Computed values

DFT-PBEsol predicts that orthorhombic C1 Nb2 O1 (Imm2, no. 44) has a unit-cell parameter a of 2.923 Å, a b-axis length of 2.936 Å and a cell parameter along the c axis of 10.30 Å.
DFT (LDA) predicts that monoclinic Al1 In5 Sb6 (Pm, no. 6) has a unit-cell parameter a of 7.817 Å, a b-axis length of 4.549 Å and a cell parameter along the c axis of 11.09 Å.
PBE+D3(BJ) gives trigonal Bi6 Se5 Te1 (P3m1, no. 156) a unit-cell parameter a of 4.248 Å and a cell parameter along the c axis of 22.87 Å.
DFT-r2SCAN predicts that monoclinic Ge3 N8 Si2 Sn1 (Pm, no. 6) has a unit-cell parameter a of 7.979 Å, a b-axis length of 3.070 Å and a cell parameter along the c axis of 8.076 Å.
In the lab, Te2 W1 (Pmn21) shows a = 3.477, b = 6.249, c = 14.018 Å (single crystal, 113 K, single-crystal X-ray diffraction, on the paper's own axes). PBE+D3(BJ) gives orthorhombic Te2 W1 (Pmn2_1, no. 31) a unit-cell parameter a of 3.488 Å, a b-axis length of 6.265 Å and a cell parameter along the c axis of 13.58 Å.
DFT-r2SCAN gives Zn substituting for Al (10-fold site) in La3Al11 (Immm) (9.09% Zn) a unit-cell parameter a of 4.421 Å, a b-axis length of 10.15 Å, a cell parameter along the c axis of 12.97 Å, a mean dopant-site bond length (CN = 10) of 2.917 Å and a relative change in volume per atom of -0.723 %.
DFT-PBEsol predicts that a N(O) center in tetragonal Ir1 O2 (P4_2/mnm, no. 136) (1 out of 16) has a unit-cell parameter a of 4.475 Å, a cell parameter along the c axis of 3.151 Å, a mean dopant-site bond length (CN = 3) of 1.915 Å and a relative change in volume per atom of 0.042 %.
PBE+D3(BJ) gives hexagonal In2 S1 Se1 (P-6m2, no. 187) a unit-cell parameter a of 3.946 Å and a cell parameter along the c axis of 16.28 Å.
When Hf1 N1 (Fm-3m) is measured, the density is 14 g/cm³ (theoretical density). DFT-PBEsol predicts that orthorhombic Hf1 N1 (Immm, no. 71) has a unit-cell parameter a of 3.175 Å, a b-axis length of 3.176 Å, a cell parameter along the c axis of 4.488 Å, a D_calc of 14.12 g/cm³, a mean nearest-neighbour (NN) spacing of 2.244 Å and an average nearest-neighbor distance around N (CN = 6) of 2.245 Å.
DFT-r2SCAN gives a Te(Se) center in a sheet of Ga1 Se1 (1 out of 18) a unit-cell parameter a of 3.786 Å, a separation of the outermost nuclei along the surface normal of 5.008 Å, a mean dopant-site bond length (CN = 3) of 2.635 Å and a change in the in-plane area per atom of 0.923 %.
DFT-PBE gives Sn substituting for In in In2MnFeO6 (P-6m2) (25% Sn) (remark: not the ground state) a unit-cell parameter a of 3.397 Å, a cell parameter along the c axis of 12.25 Å, a mean dopant-site bond length (CN = 6) of 2.199 Å and a relative change in volume per atom of 1.017 %.
DFT (LDA) gives rhombohedral As1 Br1 Zn2 (R3m, no. 160) a unit-cell parameter a of 4.045 Å, a cell parameter along the c axis of 19.82 Å, a D_calc of 5.066 g/cm³, a mean nearest-neighbour (NN) spacing of 2.394 Å and a shortest nearest-neighbor distance of 2.309 Å.
In experiments on BaTiO3 (P4mm), a = 3.99, c = 4.03 Å (tetragonal perovskite, 298 K, diffraction). DFT-PBE gives tetragonal BaTiO3 (P4mm, no. 99) a unit-cell parameter a of 3.985 Å and a cell parameter along the c axis of 4.203 Å.
rev-vdW-DF2 gives Ga substituting for Fe in FeTe (Cmme) (under -2.4% of biaxial strain in the (001) plane, 1 in 16) a unit-cell parameter a of 5.061 Å, a b-axis length of 5.235 Å, a cell parameter along the c axis of 6.476 Å, a mean dopant-site bond length (CN = 8) of 2.598 Å and a relative change in volume per atom of 1.012 %.
DFT-PBEsol predicts that a Mg(Ti) center (site 3 of 3) in tetragonal Al1 C2 Ga1 Ti6 (P4/mmm, no. 123) (dopant: Mg, 16.7%) has a unit-cell parameter a of 4.139 Å, a cell parameter along the c axis of 8.383 Å, a mean dopant-site bond length (CN = 2) of 2.100 Å and a relative change in volume per atom of 1.772 %.
DFT-PBEsol gives a Sn(Ga) center in rhombohedral Al2 Ga1 In1 O6 (R3, no. 146) (1 out of 4) a unit-cell parameter a of 5.093 Å, a cell parameter along the c axis of 13.51 Å, a mean dopant-site bond length (CN = 6) of 2.098 Å and a relative change in volume per atom of 2.986 %.
DFT-PBEsol gives orthorhombic Nb1 Sb2 Ta1 (Imm2, no. 44) a unit-cell parameter a of 3.686 Å, a b-axis length of 3.711 Å, a cell parameter along the c axis of 12.09 Å, a D_calc of 10.39 g/cm³, a mean nearest-neighbour (NN) spacing of 2.772 Å and a shortest nearest-neighbor distance of 2.769 Å.
DFT-r2SCAN predicts that tetragonal Ge1 Ir1 La1 (I4_1md, no. 109) has a unit-cell parameter a of 4.378 Å and a cell parameter along the c axis of 14.22 Å.
DFT-PBE gives a Pb(Bi) center in hexagonal Bi1 Mn2 Sb1 (P-6m2, no. 187) (dopant: Pb, 12.5%) a unit-cell parameter a of 4.191 Å, a cell parameter along the c axis of 5.716 Å, a mean dopant-site bond length (CN = 6) of 2.833 Å and a relative change in volume per atom of -0.457 %.
DFT-r2SCAN predicts that an In(Si) center (next to 3 Mo, 5 Si and 2 W) in orthorhombic Mo1 Si6 W2 (Fmmm, no. 69) (1 out of 18) has a unit-cell parameter a of 4.566 Å, a b-axis length of 7.911 Å, a cell parameter along the c axis of 13.71 Å, a mean dopant-site bond length (CN = 10) of 2.704 Å and a relative change in volume per atom of 2.548 %.
DFT-PBE predicts that a Li(Au) center in tetragonal Au2 La1 Si2 (I4/mmm, no. 139) (1 out of 10) has a unit-cell parameter a of 4.362 Å, a cell parameter along the c axis of 10.35 Å, a mean dopant-site bond length (CN = 4) of 2.621 Å and a relative change in volume per atom of -0.658 %.
DFT-PBE gives a N(O) center (site 4 of 8) in monoclinic Mg1 O4 Zn3 (Pm, no. 6) (dopant: N, 12.5%) a unit-cell parameter a of 5.701 Å, a b-axis length of 3.251 Å, a cell parameter along the c axis of 10.62 Å, a mean dopant-site bond length (CN = 4) of 1.981 Å and a relative change in volume per atom of -0.301 %.
DFT-PBEsol predicts that a thin film exposing the (100) face of Co2 Ru1 (~9 Å thick ({10-12} of the parent hexagonal lattice)) has a unit-cell parameter a of 2.581 Å, a b-axis length of 5.914 Å, a mean nearest-neighbour (NN) spacing of 2.408 Å and a separation of the outermost nuclei along the surface normal of 7.556 Å.
DFT-PBEsol predicts that inverse spinel Cd2SnO4 (Imma, no. 74) has a unit-cell parameter a of 6.417 Å, a b-axis length of 6.488 Å, a cell parameter along the c axis of 9.458 Å, a D_calc of 6.875 g/cm³, a mean nearest-neighbour (NN) spacing of 2.120 Å and an average nearest-neighbor distance around Sn (CN = 6) of 2.109 Å.
DFT-PBEsol gives tetragonal C1 Cr2 N1 Nb2 (P4mm, no. 99) a unit-cell parameter a of 3.039 Å, a cell parameter along the c axis of 7.216 Å, a D_calc of 7.871 g/cm³, a mean nearest-neighbour (NN) spacing of 2.040 Å and a shortest nearest-neighbor distance of 1.969 Å.
DFT-PBE gives a Ge(P) center in cubic As1 In4 P3 (P-43m, no. 215) (1 out of 12) a unit-cell parameter a of 6.017 Å, a mean dopant-site bond length (CN = 4) of 2.621 Å and a relative change in volume per atom of 0.784 %.
Measurements on Pd4 Se1 (P-421c) find a = 5.23, c = 5.646 Å and a density of 10.74 g/cm³ (pycnometry). DFT-r2SCAN gives tetragonal Pd4 Se1 (P-42_1c, no. 114) a unit-cell parameter a of 5.278 Å, a cell parameter along the c axis of 5.696 Å, a D_calc of 10.56 g/cm³, a mean nearest-neighbour (NN) spacing of 2.472 Å and a shortest nearest-neighbor distance of 2.472 Å.
DFT-PBE gives an In(Al) center (next to 9 Al, 2 Mo and 3 Ru) in orthorhombic Al4 Mo1 Ru1 (Cmmm, no. 65) (1 out of 24) a unit-cell parameter a of 4.566 Å, a b-axis length of 8.592 Å, a cell parameter along the c axis of 4.576 Å, a mean dopant-site bond length (CN = 14) of 2.938 Å and a relative change in volume per atom of 1.429 %.
PBE+D3(BJ) predicts that trigonal Ga3 In1 S2 Se2 (P3m1, no. 156) has a unit-cell parameter a of 3.757 Å and a cell parameter along the c axis of 15.80 Å.
DFT-PBEsol gives rhombohedral Cd1 Pb1 S1 Se1 (R3m, no. 160) a unit-cell parameter a of 4.067 Å, a cell parameter along the c axis of 19.89 Å, a D_calc of 7.528 g/cm³, a mean nearest-neighbour (NN) spacing of 2.809 Å and a shortest nearest-neighbor distance of 2.722 Å.
DFT-PBE predicts that monoclinic Co1 Ir1 Si2 (P2_1, no. 4) has a unit-cell parameter a of 4.599 Å, a b-axis length of 4.633 Å, a cell parameter along the c axis of 4.625 Å, a D_calc of 10.36 g/cm³, a mean nearest-neighbour (NN) spacing of 2.373 Å and a cell angle beta (conventional cell) of 90.09 degrees.
DFT-PBE predicts that a Ga(Sn) center in rhombohedral Si7 Sn1 (R3, no. 146) (1 out of 4) has a unit-cell parameter a of 9.687 Å, a cell parameter along the c axis of 5.796 Å, a mean dopant-site bond length (CN = 4) of 2.464 Å and a relative change in volume per atom of -1.417 %.